Simulation summary

## rock-salt tin selenide [Fm$\bar{3}$m]
LDA results
VRH shear modulus G: 31.81 GPa
Hill Young's modulus E$_{H}$: 80.85 GPa
Poisson's ratio (Hill): 0.271
longitudinal wave speed c$_{L}$ in a polycrystal: 4.032 km s⁻¹
v$_{t}$ (polycrystal): 2.261 km s⁻¹
Debye temperature derived from elastic moduli: 251.7 K
measured: SnSe (Pnma): Young's modulus = 26.4 GPa (ultrasonic pulse echo), transverse speed of sound = 1250 m/s, or 1.25 km/s (ultrasonic pulse echo), Debye temperature = 189 K (polycrystal, calorimetric, T^3 term of the low-temperature heat capacity); SnSe (α, Pnma): shear modulus = 16 GPa, Poisson's ratio = 0.22, longitudinal speed of sound = 2717 m/s, or 2.717 km/s

## CoAu$_{5}$In$_{2}$ intermetallic [Pmm2]
PBEsol results
atomic volume: 17 Å3/atom

## Nb$_{2}$Mo$_{2}$CN$_{2}$ [Imm2]
SevenNet-0 (machine-learned potential) results
bulk modulus B$_{0}$: 276 GPa

## Mn$_{5}$Ga$_{2}$Sn intermetallic [I$\bar{4}$m2]
HSE06 results
remark: not the ground state
E$_{f}$: 0.0 eV/atom

## HfTiS$_{3}$Se [Cm]
r2SCAN+D3(BJ) results
atomic volume: 21 Å3/atom

## In$_{2}$Sn intermetallic [Fm$\bar{3}$m], cell parameters taken from In$_{2}$Ge
SCAN results
remark: doubtful
density of states within about 0.2 eV of the Fermi energy: 0.185 states/eV per atom

## LaFCl$_{2}$ [R3m], under 8 GPa
vdW-DF results
calculated E$_{gap}$: 3.9 eV

## Nb2Pd [Fmmm]
PET-OMat-S (machine-learned potential) results
bulk modulus B$_{0}$: 170 GPa

## WV$_{2}$C (tungsten vanadium carbide) [Cmcm]
LDA (VWN) results
density of states within about 0.2 eV of the Fermi energy: 0.493 states/eV per atom

## RuInF$_{6}$ (ruthenium indium fluoride) [R$\bar{3}$m]
PBEsol results
remark: not the ground state
C$_{44}$: 6.18 GPa
maximum site-projected spin moment: 1.670 μ_B
Poisson's ratio (Hill): 0.328
longitudinal wave speed c$_{L}$ in a polycrystal: 2.165 km s⁻¹
v$_{t}$ (polycrystal): 1.096 km s⁻¹
Debye temperature derived from elastic moduli: 147.2 K

## β-lithium orthotantalate, uniaxially strained by +2% along [001]
r2SCAN results
atomic volume: 9 Å3/atom
measured: unstrained Li3TaO4 (C2/c): volume = 9.39 Å³/atom (diffraction)

## CuPt-ordered Ga$_{2}$PAs
r2SCAN results
frequency of the lowest Γ-point optical mode (negative values denote imaginary frequencies): 75.86 cm⁻¹

## manganese diboride [R$\bar{3}$m]
PBEsol results
density of states within about 0.2 eV of the Fermi energy: 0.595 states/eV per atom

## Ba$_{2}$SrIn$_{2}$As$_{4}$ (barium strontium indium arsenide) [C2/m]
TPSS results
remark: doubtful: it includes the strain energy of another functional's geometry
E$_{f}$: -0.9 eV/atom

## AuCoS$_{2}$ (gold cobalt sulfide) [P2/c]
r2SCAN results
frequency of the lowest Γ-point optical mode (negative values denote imaginary frequencies): 56.35 cm⁻¹

## Pb$_{4}$S$_{3}$Se [Pmm2]
HSE06 results
calculated E$_{gap}$: 1.5 eV